Calculated properties

1. trigonal As$_{2}$Cd$_{2}$Sr (space group No. 164): PBE volume 26.4 Å³ per atom
2. cubic perovskite BaO$_{3}$Ti, +1.5% uniaxial strain along [110], other dimensions held: PET-OMAD-S+D3(BJ) (machine-learned potential) energy relative to the unstrained cell 2.871 meV/atom, uniaxial stress, positive in tension 4.890 GPa
3. orthorhombic NbO$_{4}$Y (space group No. 65), on the lattice of BiNbO4: PBEsol mean distance to the nearest neighbour 2.060 Å, mean distance from the Y site to its 6 nearest neighbours 2.298 Å
4. Sc₂PCl (space group Fmmm), external pressure of 3 GPa: r²SCAN volume 19.4 Å³ per atom
5. HfSiC2 (space group P63mc): HSE06@PBE calculated band gap 1.87 eV
6. monoclinic Ag$_{4}$CuNiSn$_{2}$ (space group No. 6): MACE-MPA-0 (machine-learned potential) (remark: without LO-TO splitting) top optical phonon 167 cm⁻¹
7. TaOS (space group Cmmm): PET-OMat-S (machine-learned potential) volume 15.6 Å³ per atom
8. trigonal B$_{2}$In$_{2}$N$_{3}$P (space group No. 156), on the lattice of Ga2B2N3P: rVV10 density of states within about 0.2 eV of the Fermi level 0.280 states/eV per atom
9. tetragonal perovskite NO$_{2}$SrTa, -2.4% biaxial strain in the (001) plane: PET-MAD-S 1.6 (machine-learned potential) volume 12.5 Å³ per atom
10. TaW6 (space group I4/mmm): PET-MAD-S 1.6 (machine-learned potential) elastic constant C44 114.3 GPa
11. hexagonal CuFe (space group No. 187), -1% biaxial strain in the (10-10) plane: PBEsol density of states within about 0.2 eV of the Fermi level 0.783 states/eV per atom, mean Fermi velocity 3.833 10⁵ m/s, spin polarisation near the Fermi level -32.13 %, largest spin moment on one atom 2.262 μB, energy relative to the unstrained cell 1.242 meV/atom, mean in-plane stress, positive in tension -1.961 GPa [experiment: unstrained Fe0.5Cu0.5 (alloy, Fm-3m): ordered moment = 2.35 μB (for Fe, low-temperature saturation magnetization)]
12. hexagonal BLuRu (space group No. 189), +2% biaxial strain in the (0001) plane, other dimensions held: PBEsol (remark: doubtful) density of states within about 0.2 eV of the Fermi level 0.784 states/eV per atom, energy relative to the unstrained cell 13.32 meV/atom